First-principles data

RPBE predicts that antifluorite Rb$_{2}$S has a theoretical smallest direct gap of 2.539 eV.

PBE predicts that the Eu-Ga compound EuGa$_{4}$ in I4/mmm, no. 139 (+1.5% isotropic strain within the (001) plane) has a volume of 21.2 Å³ per atom. Measurements on unstrained EuGa4 (I4/mmm) find a volume of 20.94 Å³/atom (diffraction).

revTPSS predicts that TaWSe2Te2 in P-6m2 (-1% uniaxial strain along [1-100]) has a density of states within about 0.2 eV of the Fermi level of 0.564 states/eV per atom.

PBEsol gives the Na-Ag-Sn compound Na$_{2}$AgSn in P6$_{3}$/mmc, no. 194 (uniaxially strained by +1.5% along [0001]) a density of states within about 0.2 eV of the Fermi level of 0.550 states/eV per atom.

PBEsol gives the zirconium niobium nitride ZrNb$_{5}$N$_{6}$ in R32, no. 155 (+1.5% isotropic strain within the (10$\bar{1}$0) plane) (remark: doubtful: the average over energy may be far from the value at the Fermi level itself, and can even change the other way) a density of states within about 0.4 eV of the Fermi level of 0.286 states/eV per atom.

PBEsol predicts that the cobalt hafnium silicide Co$_{2}$HfSi$_{2}$ in I4/mmm, no. 139 (-1.6% isotropic strain within the (001) plane) has a lattice constant a of 3.639 Å, a lattice constant c of 9.670 Å, a density of 9.142 g/cm³, a mean distance to the nearest neighbour of 2.334 Å, a shortest distance from Hf to its first shell of neighbours of 2.823 Å and a longest distance from Hf to its first shell of neighbours of 3.026 Å.

PET-OMat-S (machine-learned potential) predicts that SnGeS$_{2}$ in P4/mmm, no. 123 (remark: without LO-TO splitting) has a highest zone-center phonon of 148 cm⁻¹.

PET-MAD-S 1.6 (machine-learned potential) predicts that the lanthanum vanadium molybdenum nitride La$_{2}$VMoN$_{4}$ in P$\bar{6}$m2, no. 187 has a shear modulus (Hill average) of 107.4 GPa, a Young's modulus (Hill average) of 271.9 GPa, an elastic constant C11 of 314.4 GPa, an elastic constant C12 of 100.4 GPa, an elastic constant C13 of 123.6 GPa and an elastic constant C33 of 447.7 GPa.